We ran DFT (PBE) on ilmenite-type MnNiO$_3$ (R-3, no. 148) (remark: not the ground state) and found that its maximum local spin moment is 2.902 Bohr magnetons. Experimentally, it has an ordered moment of 2.2 μB (for Mn, neutron diffraction).

We ran r²SCAN+rVV10 on Al3PSb2 (I4/mmm) (remark: doubtful: it includes the strain energy of another functional's geometry) and found that its E$_f$ is -0.02 eV per atom.

We ran DFT (PBE) on Y3AlO6 (R3) and found that its electron effective mass is 0.52 m0.

We ran DFT (PBE) on the barium zirconium titanium oxide Ba$_2$ZrTiO$_6$ (P4mm, no. 99) ((001) in-plane biaxial strain of -1.2%) and found that its strain along the (001) plane normal is 1.713 %.

We ran DFT (PBE) on tantalum arsenide (Fm-3m, no. 225) and found that its bulk modulus is 157 GPa.

When wurtzite indium arsenide ((11-20) in-plane biaxial strain of -1%) is calculated with PET-OMat-S (machine-learned potential) (remark: without LO-TO splitting), the top zone-centre optical mode is 202 cm⁻¹. When InAs (P63mc) is measured, the highest zone-centre phonon is 217.2 cm⁻¹ (nanostructure, 78 K, Raman scattering).

When PbV2SnO6 (Fm-3m) is calculated with DFT (PBEsol), the net magnetic moment μ is 0.06 μB per atom.

We ran RPBE on the niobium titanium oxide NbTi$_3$O$_8$ (P2/m, no. 10) ([010]–[001] shear strain: +3%) (remark: doubtful) and found that its N(E) within ~0.4 eV of E$_F$ is 0.342 states/eV per atom.

We ran r2SCAN meta-GGA on intermetallic MnFePd$_6$ (Fm-3m, no. 225) ((001) in-plane biaxial strain of +3%) and found that its N(E) within ~0.2 eV of E$_F$ is 0.646 states/eV per atom and its maximum local spin moment is 4.125 Bohr magnetons.

We ran rev-vdW-DF2 on C1 Pb1 Si1 Sn1 (P3m1, no. 156) (P = 1 GPa) and found that its volumetric change is -1.608 %.

We ran SevenNet-l3i5 (machine-learned potential) on Al1 Ge1 V1 (Fdd2, no. 43) (remark: without LO-TO splitting) and found that its top zone-centre optical mode is 350 cm⁻¹.

When L10 FePd (P4/mmm) is calculated with DFT (PBE), the density ρ is 9.740 g/cm3, the average nearest-neighbor distance is 2.687 angstrom, the a is 2.709 angstrom, the cell parameter along the c axis is 3.770 angstrom and the mean Pd-site bond distance (CN = 12) is 2.695 angstrom. Measurements on it find a = 2.73, c = 3.73 Å (L1_0, small primitive tetragonal cell).

When a sheet of antimony telluride (biaxial strain ε$_∥$ = -1%) is calculated with DFT (PBE), the electron affinity (EA) is 4.17 eV.

When Bi1 Ge2 Sb3 Te8 (R3m, no. 160) ((0001) in-plane biaxial strain of -0.5%) is calculated with DFT (PBE), the N(E) within ~0.4 eV of E$_F$ is 0.405 states/eV per atom, the energy relative to the unstrained structure is 0.330 meV per atom and the mean in-plane stress (negative in compression) is -0.344 GPa.

We ran SevenNet-0 (machine-learned potential) on the gold zinc phosphide AuZnP$_3$ (C2/m, no. 12) (-1.5% uniaxial deformation along [100]) and found that its energy relative to the unstrained structure is 0.896 meV per atom and its uniaxial stress (+ tensile, − compressive) is -0.987 GPa.

We ran DFT (PBEsol) on hexagonal indium nitride (P = 3 GPa) and found that its volume per atom is 15.1 Å3/atom. Experimentally, InN (P63mc) at ambient pressure has a volume of 15.39 Å³/atom (diffraction).